{"compound": "Sc3Ag3VTe8", "space_group": "R-3m", "system": "at 1.5 GPa", "method": "r²SCAN", "magnetic moment per atom [μB per atom]": 0.11}
{"compound": "tetragonal Ga2CuFe", "space_group": "P4/mmm", "method": "v2-sregTM", "magnetic moment per atom [μB per atom]": 0.36}
{"compound": "hexagonal MnB2", "space_group": "P6/mmm", "system": "under uniaxial strain of +2.4% in the [0001] direction, other dimensions fixed", "method": "HSE06", "magnetic moment per atom [μB per atom]": 0.00, "expt.": "unstrained MnB2 (AlB2 type, P6/mmm): saturation moment per atom = 0.0633 μB"}
{"compound": "rhombohedral RuY6O12", "space_group": "R-3", "method": "LAK", "magnetic moment per atom [μB per atom]": 0.11}
{"compound": "orthorhombic Al2PtCo3Ir2", "space_group": "Pmmm", "system": "-1% isotropic strain within the (001) plane", "method": "HISS", "magnetic moment per atom [μB per atom]": 0.89}
{"compound": "tetragonal PtCo2Mo", "space_group": "I4/mmm", "system": "at 5 GPa", "method": "WC", "magnetic moment per atom [μB per atom]": 0.00}
{"compound": "quaternary Heusler CoFeCrGe", "system": "+1.6% isotropic strain within the (001) plane", "method": "r2SCAN+rVV10", "magnetic moment per atom [μB per atom]": 0.75, "expt.": "unstrained CoFeCrGe (F-43m): saturation moment per atom = 0.75 μB (polycrystal, 5 K, M(H) in a PPMS)"}
{"compound": "cubic RhFeTiGe", "space_group": "F-43m", "method": "r²SCAN", "magnetic moment per atom [μB per atom]": 0.26}
{"compound": "tetragonal PdPt2Ni2Ru", "space_group": "P4/mmm", "system": "-2% isotropic strain within the (001) plane", "method": "WC", "magnetic moment per atom [μB per atom]": 0.22}
{"compound": "Sr2FeCuO4", "space_group": "C2/m", "method": "r²SCAN", "magnetic moment per atom [μB per atom]": 0.00}
{"compound": "rhombohedral CuLi3Cl6", "space_group": "R3", "method": "PBEsol", "magnetic moment per atom [μB per atom]": 0.20}
{"compound": "RbAmO2F2", "space_group": "R-3m", "system": "+2.25% biaxial strain in the (11-20) plane", "method": "HSE06", "magnetic moment per atom [μB per atom]": 0.67}
{"compound": "trigonal PdCr2Te6", "space_group": "P-31m", "method": "OFR2", "magnetic moment per atom [μB per atom]": 0.58}
{"compound": "trigonal Fe2RuSr3O9", "space_group": "P-3m1", "system": "(11-20)-plane biaxial strain: +1%, cell clamped out of plane", "method": "HSE06", "magnetic moment per atom [μB per atom]": 0.80}
{"compound": "tetragonal In2FeS4", "space_group": "I-4", "system": "-1% isotropic strain within the (110) plane", "method": "PBEsol", "magnetic moment per atom [μB per atom]": 0.57}
{"compound": "tetragonal Cu4MnS5", "space_group": "I-4", "method": "PBEsol", "remark": "doubtful: the smearing may have much effect on the result", "magnetic moment per atom [μB per atom]": 0.10}